Simulation summary

## Fe₅AlSi₄ [P4/mmm]
r²SCAN results
average volume per atom: 10.3 Å3/atom

## Cs₄IrO₅ [I4]
r²SCAN results
average volume per atom: 23.2 Å3/atom

## TaMoN [P4/nmm]
r²SCAN results
average volume per atom: 12.3 Å3/atom
experiment: volume 12.34 Å³/atom (diffraction)

## Sr₄Bi₂O [I4mm]
r2SCAN+rVV10 results
average volume per atom: 31.2 Å3/atom

## Ni₃O(OH)₄ [Pnma]
r2SCANh results
average volume per atom: 9.0 Å3/atom

## Ce3Sn7 [Cmmm]
r²SCAN results
average volume per atom: 27.5 Å3/atom

## TiV₂Mo₃B₄ [Amm2]
r²SCAN results
average volume per atom: 10.8 Å3/atom

## Sb₂Br₉ [P3̄m1]
r2SCAN+rVV10 results
average volume per atom: 40.1 Å3/atom

## In₂Ti₂O₇ [C2/m]
r2SCANh results
average volume per atom: 13.6 Å3/atom

## Sc₅SiTe₅ [C2/m]
r²SCAN results
average volume per atom: 26.5 Å3/atom

## Bi₄InSe₇ [P3̄m1]
r2SCAN+rVV10 results
average volume per atom: 28.4 Å3/atom

## ZnBeTe2 [I-42d]
HSE results
average volume per atom: 25.4 Å3/atom